SevenNet-0 (machine-learned potential) gives a (110) slab of tetragonal GeSiW in I4mm (18.4-Å-thick slab) a specific surface energy of 0.94 J/m^2.

PBE predicts that Sc$_{Cd}^{0}$ in rhombohedral CdInO$_4$Sc in R3m (49-atom supercell, referenced to the pure elements) (remark: doubtful: it includes the strain energy of another functional's geometry) has an E$_f$ of -5.47 eV.

PET-MAD-S 1.6 (machine-learned potential) predicts that orthorhombic Ag$_7$Au$_2$In$_2$Sn in Amm2 has an incompressibility of 77 GPa.

r2SCAN+rVV10 predicts that a (100) slab of monoclinic AgAu$_3$Pd$_2$ in C2/m (11.6-Å-thick slab) (remark: doubtful: it includes the strain energy of another functional's geometry) has a specific surface energy of 1.39 J/m^2.

PBEsol gives trigonal HfO$_8$SnTi$_2$ in P3m1 a volumetric mass density of 2.699 g/cm^3, an average nearest-neighbour interatomic distance of 1.823 Å, a length of lattice vector a of 6.099 Å, a lattice parameter c of 9.951 Å, a mean interatomic distance between hafnium and its 4 nearest neighbouring atoms of 1.933 Å and a mean interatomic distance between titanium and its 4 nearest neighbouring atoms of 1.802 Å.

r2SCAN+D3(BJ)-ATM gives Al2Cu in Cmcm a volume per atom of 14.0 Å³ per atom. When Al2Cu (I4/mcm) is measured, the volume is 14.96 Å³/atom (diffraction).

PBE0@PBE predicts that a (11-20) slab of rhombohedral AgCl$_2$Li in R-3m (5.6-Å-thick slab) has an ionization energy of 6.91 eV.

HSE06@PBE predicts that a (10-10) slab of trigonal Cd$_3$MgO$_6$Zn$_2$ in P31m (5.1-Å-thick slab) has an ionization energy of 7.11 eV.